Calculated properties

Compound  Symmetry  measured  Theory  Remark  Result
InLaTe2  R-3m  -  r2SCAN+rVV10  -  elastic constant C11 52.3 GPa; elastic constant C12 14.1 GPa; elastic constant C13 23.1 GPa; elastic constant C33 49.5 GPa; elastic constant C44 27.0 GPa; elastic constant C14 12.1 GPa
Ti4C3As  P63/mmc  -  r²SCAN  -  elastic constant C11 337 GPa; elastic constant C12 159 GPa; elastic constant C13 149 GPa; elastic constant C33 344 GPa; elastic constant C44 170 GPa
Mg3Zr4  I4/mmm  -  r²SCAN  -  elastic constant C11 131 GPa; elastic constant C12 15.1 GPa; elastic constant C13 39.2 GPa; elastic constant C33 90.6 GPa; elastic constant C44 50.3 GPa; elastic constant C66 7.9 GPa
epsilon-FeSi  P213  C11 = 346.3 GPa (single crystal, 6.5 K, ultrasonic pulse-echo), C12 = 112.9 GPa (single crystal, 292.8 K, ultrasonic pulse-echo), C44 = 139.2 GPa (single crystal, 6.5 K, ultrasonic pulse-echo)  r²SCAN  -  elastic constant C11 367 GPa; elastic constant C12 112 GPa; elastic constant C44 139 GPa
ZnCo3Sc4  P4/mmm  -  r²SCAN  -  elastic constant C11 165 GPa; elastic constant C12 42.9 GPa; elastic constant C13 53.9 GPa; elastic constant C33 147 GPa; elastic constant C44 60.9 GPa; elastic constant C66 55.3 GPa
SnCrAgS3  Cmcm  -  r²SCAN  -  elastic constant C11 104 GPa; elastic constant C12 30.0 GPa; elastic constant C13 27.7 GPa; elastic constant C22 64.1 GPa; elastic constant C23 62.5 GPa; elastic constant C33 141 GPa
BaSr5Bi4  C2/m  -  r2SCAN+rVV10  -  elastic constant C44 17.1 GPa; elastic constant C55 6.8 GPa; elastic constant C66 18.9 GPa; elastic constant C15 2.9 GPa; elastic constant C25 -1.0 GPa; elastic constant C35 0.7 GPa
Pd5Pt6Ag  Immm  -  r²SCAN  -  elastic constant C44 68.7 GPa; elastic constant C55 99.9 GPa; elastic constant C66 70.3 GPa
PtSmGe  Pnma  -  r²SCAN  -  elastic constant C11 170 GPa; elastic constant C12 68.8 GPa; elastic constant C13 81.7 GPa; elastic constant C22 223 GPa; elastic constant C23 117 GPa; elastic constant C33 199 GPa
GaKAs2O7  P-1  -  r²SCAN  -  elastic constant C45 -4.5 GPa; elastic constant C46 -3.9 GPa; elastic constant C56 -0.2 GPa
Ga2Nb  Pnma  -  r²SCAN  -  elastic constant C11 282 GPa; elastic constant C12 121 GPa; elastic constant C13 69.6 GPa; elastic constant C22 248 GPa; elastic constant C23 76.6 GPa; elastic constant C33 234 GPa
BaMnV2O8  C2/m  -  r2SCAN+U  -  elastic constant C44 40.1 GPa; elastic constant C55 29.9 GPa; elastic constant C66 36.1 GPa; elastic constant C15 -18.9 GPa; elastic constant C25 -10.3 GPa; elastic constant C35 -9.2 GPa
PdBaF5  C2/c  -  r²SCAN  elastically unstable  elastic constant C46 -10.5 GPa
Ba3SnTe4  P4/mmm  -  r2SCAN+rVV10  -  elastic constant C11 59.8 GPa; elastic constant C12 35.2 GPa; elastic constant C13 8.6 GPa; elastic constant C33 85.3 GPa; elastic constant C44 10.0 GPa; elastic constant C66 39.7 GPa
AlZnON  Pmc21  -  r²SCAN  -  elastic constant C44 48.4 GPa; elastic constant C55 70.2 GPa; elastic constant C66 75.2 GPa
ZrSrTeO6  P-31c  -  r²SCAN  -  elastic constant C11 220 GPa; elastic constant C12 113 GPa; elastic constant C13 53.0 GPa; elastic constant C33 93.2 GPa; elastic constant C44 40.4 GPa; elastic constant C15 14.0 GPa
Ir3RuY2Si4  P-4m2  -  r²SCAN  -  elastic constant C11 269 GPa; elastic constant C12 152 GPa; elastic constant C13 144 GPa; elastic constant C33 274 GPa; elastic constant C44 54.1 GPa; elastic constant C66 61.0 GPa
Ti6C2O2N  C2/m  -  r²SCAN  -  elastic constant C44 124 GPa; elastic constant C55 142 GPa; elastic constant C66 128 GPa; elastic constant C15 -12.4 GPa; elastic constant C25 4.2 GPa; elastic constant C35 1.5 GPa
V5C2  C2/c  -  r²SCAN  -  elastic constant C46 -12.4 GPa
AuGe13Si17P  Pm  -  r²SCAN  -  elastic constant C11 143 GPa; elastic constant C12 54.4 GPa; elastic constant C13 59.3 GPa; elastic constant C22 170 GPa; elastic constant C23 29.6 GPa; elastic constant C33 167 GPa
Zn3Pd2Sr2  C2/m  -  r²SCAN  -  elastic constant C46 2.1 GPa
Pt2PdCr  P4/mmm  -  r²SCAN  -  elastic constant C11 287 GPa; elastic constant C12 180 GPa; elastic constant C13 166 GPa; elastic constant C33 282 GPa; elastic constant C44 95.1 GPa; elastic constant C66 106 GPa
Al3Cu3ZrSc2  Amm2  -  r²SCAN  -  elastic constant C11 132 GPa; elastic constant C12 101 GPa; elastic constant C13 103 GPa; elastic constant C22 192 GPa; elastic constant C23 51.0 GPa; elastic constant C33 192 GPa
Al6InCu6  Immm  -  r²SCAN  -  elastic constant C11 171 GPa; elastic constant C12 81.4 GPa; elastic constant C13 82.3 GPa; elastic constant C22 183 GPa; elastic constant C23 91.3 GPa; elastic constant C33 164 GPa